Calculated properties

| crystal | symmetry | system | theory | remark | result | experiment |
|---|---|---|---|---|---|---|
| rock-salt InAs | Fm-3m | +1% biaxial strain in the (001) plane | HISS | - | density of states within about 0.2 eV of the Fermi level 0.466 states/eV per atom; mean Fermi velocity 8.871 10⁵ m/s; energy relative to the unstrained cell 2.054 meV/atom; mean in-plane stress, positive in tension 1.574 GPa | - |
| ZrTi3C4 | Cmmm | - | LDA | - | density of states within about 0.2 eV of the Fermi level 0.158 states/eV per atom | - |
| AuSnSb | P3m1 | pressurized to 1.5 GPa | r2SCAN+SOC | - | density of states within about 0.2 eV of the Fermi level 0.413 states/eV per atom; mean Fermi velocity 11.20 10⁵ m/s | - |
| ScIrCoIn | F$\bar{4}$3m | - | rev-vdW-DF2+SOC | - | density of states within about 0.2 eV of the Fermi level 0.407 states/eV per atom | - |
| CuAl$_7$ | Fm$\bar{3}$m | - | r2SCAN | - | density of states within about 0.2 eV of the Fermi level 0.285 states/eV per atom | - |
| InGaTe | P3m1 | +2% strain along [0001], no Poisson relaxation | AM05 | - | density of states within about 0.2 eV of the Fermi level 0.326 states/eV per atom; mean Fermi velocity 8.182 10⁵ m/s | - |
| B2 PdAl | - | - | PBEsol | doubtful: the cell isn't fully relaxed | density of states within about 0.2 eV of the Fermi level 0.474 states/eV per atom; mean Fermi velocity 5.849 10⁵ m/s | - |
| BaIr | R$\bar{3}$m | pressurized to 2 GPa | HSE06 | - | density of states within about 0.2 eV of the Fermi level 0.466 states/eV per atom; largest spin moment on one atom 0.646 μB | - |
| HfTaGe | Ima2 | - | r2SCAN+D3(BJ)-ATM+SOC | - | density of states within about 0.2 eV of the Fermi level 0.478 states/eV per atom | - |
| 4H hexagonal Ag | - | +2.4% strain along [11$\bar{2}$0], no Poisson relaxation | LDA | - | density of states within about 0.2 eV of the Fermi level 0.270 states/eV per atom; mean Fermi velocity 13.55 10⁵ m/s; energy relative to the unstrained cell 5.059 meV/atom; uniaxial stress, positive in tension 4.148 GPa | - |
| Sc$_4$As$_3$S | Cmmm | (001) biaxial strain, ε = +1% | HISS | - | density of states within about 0.2 eV of the Fermi level 0.200 states/eV per atom; energy relative to the unstrained cell 2.561 meV/atom; mean in-plane stress, positive in tension 2.044 GPa | - |
| YSc2Rh3 | P4/mmm | - | HSE06 | doubtful | density of states within about 0.2 eV of the Fermi level 0.196 states/eV per atom | - |
| TiSnS$_3$Se | Pm | pressurized to 8 GPa | HSEsol | - | density of states within about 0.2 eV of the Fermi level 0.122 states/eV per atom | - |
| TiNb$_2$Mo$_3$ | P4/mmm | - | rev-vdW-DF2 | - | density of states within about 0.2 eV of the Fermi level 1.102 states/eV per atom | - |
| Zr2Ru | I4/mmm | - | optB88-vdW | - | density of states within about 0.2 eV of the Fermi level 0.932 states/eV per atom; mean Fermi velocity 3.460 10⁵ m/s | - |
| NiGaAl | F$\bar{4}$3m | keeping the CuGaAl lattice | PBEsol | - | density of states within about 0.2 eV of the Fermi level 0.437 states/eV per atom; mean Fermi velocity 9.062 10⁵ m/s; largest spin moment on one atom 0.000 μB; Drude plasma energy (mean over directions) 7.974 eV; resistivity times mean free path, ρλ (mean over directions) 7.353 10⁻¹⁶ Ω m² | - |
| Ta$_2$WNb$_3$ | Amm2 | - | r2SCAN | - | density of states within about 0.2 eV of the Fermi level 1.127 states/eV per atom; Drude plasma energy (mean over directions) 7.331 eV; resistivity times mean free path, ρλ (mean over directions) 5.628 10⁻¹⁶ Ω m² | - |
| SrPd$_2$Sn$_2$ | I4/mmm | - | WC | - | density of states within about 0.2 eV of the Fermi level 0.549 states/eV per atom | - |
| fcc Ir | - | +1.6% equibiaxial strain in (111), other strain components zero | r2SCAN | - | density of states within about 0.2 eV of the Fermi level 0.942 states/eV per atom; mean Fermi velocity 7.717 10⁵ m/s; Drude plasma energy (mean over directions) 10.47 eV; Drude plasma energy (in the basal plane) 10.47 eV; Drude plasma energy (along c) 10.46 eV; resistivity times mean free path, ρλ (mean over directions) 3.812 10⁻¹⁶ Ω m² | Ir (Fm-3m): product of resistivity and mean free path = 3.8 10⁻¹⁶ Ω m² (film, 295 K, by Fuchs' model, Fuchs-Sondheimer fit of resistivity against thickness) |
| Nb2CSi | Pmn21 | - | rev-vdW-DF2 | - | density of states within about 0.2 eV of the Fermi level 0.365 states/eV per atom | - |
| BaIrRhO$_6$ | P312 | +0.5% [0001] uniaxial strain | rev-vdW-DF2 | - | density of states within about 0.2 eV of the Fermi level 0.659 states/eV per atom | - |
| Pt3Al | Pm-3m | -3.6% biaxial strain in the (001) plane, other dimensions held | HSE06 | - | density of states within about 0.2 eV of the Fermi level 0.500 states/eV per atom; mean Fermi velocity 4.768 10⁵ m/s; energy relative to the unstrained cell 74.12 meV/atom; mean in-plane stress, positive in tension -25.20 GPa | - |
| SrCuIn$_2$Sn | I4mm | keeping the SrAgIn$_2$Sn lattice | r2SCAN-L | - | density of states within about 0.2 eV of the Fermi level 0.224 states/eV per atom | - |
| SrRuP | P4/nmm | (001) biaxial strain, ε = -1.6% | TM | - | density of states within about 0.2 eV of the Fermi level 0.563 states/eV per atom; mean in-plane stress, positive in tension -2.816 GPa | - |
| Ti$_2$WSi$_6$ | C222 | - | TPSS | - | density of states within about 0.2 eV of the Fermi level 0.278 states/eV per atom | - |
| ScRuRhGa | F$\bar{4}$3m | - | HISS | - | density of states within about 0.2 eV of the Fermi level 0.383 states/eV per atom; mean Fermi velocity 7.130 10⁵ m/s; shear modulus (Hill average) 91.77 GPa; Young's modulus (Hill average) 237.7 GPa; elastic constant C11 325.4 GPa; elastic constant C12 127.3 GPa | - |
| Ti$_4$Zn | I4/mmm | (100) biaxial strain, ε = +2.4% | r2SCAN | - | density of states within about 0.2 eV of the Fermi level 1.167 states/eV per atom; energy relative to the unstrained cell 12.07 meV/atom; mean in-plane stress, positive in tension 4.791 GPa | - |
| NaInSi | P4/nmm | keeping the NaAlSi lattice | PBEsol | - | density of states within about 0.2 eV of the Fermi level 0.232 states/eV per atom | - |
| Hf$_4$PdCu | P4/mmm | - | HSE06 | - | density of states within about 0.2 eV of the Fermi level 0.466 states/eV per atom | - |
| Zr$_2$CdC | P6$_3$/mmc | keeping the Zr$_2$InC lattice | AM05 | - | density of states within about 0.2 eV of the Fermi level 0.735 states/eV per atom | - |
| NiGe | P4/nmm | - | WC | - | density of states within about 0.2 eV of the Fermi level 0.331 states/eV per atom; mean Fermi velocity 5.652 10⁵ m/s | - |
| ZnSi | R-3m | on the lattice of ZnAl | r2SCAN | - | density of states within about 0.2 eV of the Fermi level 0.371 states/eV per atom; Drude plasma energy (mean over directions) 11.54 eV; Drude plasma energy (in the basal plane) 11.82 eV; Drude plasma energy (along c) 10.94 eV; resistivity times mean free path, ρλ (mean over directions) 5.633 10⁻¹⁶ Ω m²; resistivity times mean free path, ρλ (in the basal plane) 5.419 10⁻¹⁶ Ω m² | - |